First-principles data

SnGe5 (P1), Si substituting for Sn (site 2 of 2), 1 in 6 by HSE06 -> substitution energy -0.12 eV
BaCu₂Te₂ (Pnma, orthorhombic), (010) surface, 8.8 Å film by HSEsol -> calculated smallest direct gap 1.956 eV
Sn₇Ge₉ (P3m1, trigonal), V_Sn[0] center (site 2 of 7), 48-atom cell by mBEEF -> calculated gap between filled and empty levels 0.000 eV
CoGaGe (Pnma, orthorhombic), Al_Co center, 1 in 8 by r2SCAN -> lattice constant a 7.850 Å, lattice constant b 4.005 Å, lattice constant c 5.641 Å, mean distance from the doped site to its 10 nearest neighbours 2.578 Å, change in volume per atom 2.721 %
NbW₃ (Fm-3m, cubic), Nb_W[0] center (next to 4 Nb and 4 W), 32-atom cell by HISS -> density of states within about 0.4 eV of the Fermi level 0.344 states/eV per atom
Al₂Te₅ (C2/m, monoclinic), nanosheet, 3 layers by HISS+SOC -> calculated smallest direct gap 1.864 eV
AgCu₂O₄ (C2/c, monoclinic), N_O center, 1 in 16 by r2SCAN -> density of states within about 0.4 eV of the Fermi level 0.341 states/eV per atom
Sr₃CoIrO₆ (R-3c, rhombohedral), V_Co[0] center, 44-atom cell, from the pure elements by PBEsol (remark: doubtful: the run may have ended in a false, metastable or unconverged electronic or spin state) -> formation energy 0.51 eV
AgC₂N₃ (Pnma, orthorhombic) by DSH -> calculated widest gap near the Fermi level 6.110 eV, calculated gap between filled and empty levels 6.110 eV
Sn₃Si₄C₃ (P1, triclinic), P_C center (site 3 of 3), 1 in 9 by HSE06 (remark: doubtful: it includes the strain energy of another functional's geometry) -> substitution energy -0.97 eV
Ga2Al3N5 (R3m) by HSE06 -> calculated widest gap near the Fermi level 4.182 eV, calculated gap between filled and empty levels 4.182 eV [measured: Ga2Al3N5 (alloy, P63mc): band gap = 5.0 eV (film, 10 K, band-edge photoluminescence peak)]
HfZr₂MoC₄ (C2/m, monoclinic), (010) surface, 8.1 Å film by PBEsol -> work function 3.46 eV
NbRh (P4/mmm), In substituting for Nb, 6.25% In by HSE06 -> density of states within about 0.4 eV of the Fermi level 0.655 states/eV per atom
MnBiSe₂Br, film with its surfaces parallel to the (001) planes, about 13 Å thick, with As for the outermost Bi by HSE12 -> largest spin moment on one atom 4.576 μB
tetradymite-type Bi₂Te₂Se (R-3m, rhombohedral), Cd_Bi center, 1 in 14 by HSE06+D3(BJ) (remark: doubtful: it includes the strain energy of another functional's geometry) -> substitution energy 0.46 eV
TlSe-type TlInTe₂ (I4/mcm, tetragonal), (101) surface, 10.8 Å film by PBEsol -> ionization potential 4.67 eV
Na4GaI5 (C2/m) by PBEsol (remark: doubtful) -> electron effective mass 0.51 m_e
Co₃Cu₂NiAl₆ (Pm, monoclinic) by PBEsol -> volume 11.9 Å³/atom
HfNbCS (P-6m2, hexagonal) by HSE06 -> density of states within about 0.4 eV of the Fermi level 0.278 states/eV per atom
Ti₂Te₃ (C2/m, monoclinic), (010) surface, 5.6 Å film by HSE12s (remark: doubtful) -> calculated smallest direct gap 0.225 eV
KHO (P2₁/c, monoclinic), (010) surface, 3.9 Å film by r2SCAN -> electron affinity 0.75 eV
Sn5CdTe5Se (Cm) by PET-MAD-S 1.6 (machine-learned potential) -> volume 31.6 Å³/atom
Na₂PtI₆ (R-3, rhombohedral), nanosheet, 1 layer by HSE06+D3(BJ) -> electron affinity 4.69 eV
Mg₂RuGa (P6₃/mmc, hexagonal), (10-10) surface, 14.9 Å film by PBEsol -> density of states within about 0.2 eV of the Fermi level 0.598 states/eV per atom
PdAgCu₄Sn₂ (Pm, monoclinic), Sn_Pd[0] center, 32-atom cell by HSE06 -> density of states within about 0.4 eV of the Fermi level 0.225 states/eV per atom
BaNiSn₂ (R-3m, rhombohedral), (11-20) surface, 4.3 Å film by r2SCAN -> density of states within about 0.2 eV of the Fermi level 0.830 states/eV per atom
LiB₆C (Amm2, orthorhombic) by DD-r2SCANH -> calculated widest gap near the Fermi level 2.236 eV, calculated gap between filled and empty levels 2.236 eV
Zr4NiS8 (C2/m) by BEEF-vdW -> density of states within about 0.4 eV of the Fermi level 0.358 states/eV per atom
La₃SnSb₂ (Immm, orthorhombic), Sn_Sb[0] center, 30-atom cell, from the pure elements by SOGGA (remark: doubtful: it includes the strain energy of another functional's geometry) -> formation energy 1.27 eV
MoCo₂Al (P4/mmm, tetragonal), V_Al[0] center, 32-atom cell by GAM -> density of states within about 0.4 eV of the Fermi level 0.770 states/eV per atom
InGaSe₂ (Pmn2₁, orthorhombic) by AM05 -> volume 24.6 Å³/atom
FeCo₆Ni₅ (Immm, orthorhombic) by PET-OMat-S (machine-learned potential) (remark: without LO-TO splitting) -> highest zone-center phonon 260 cm-1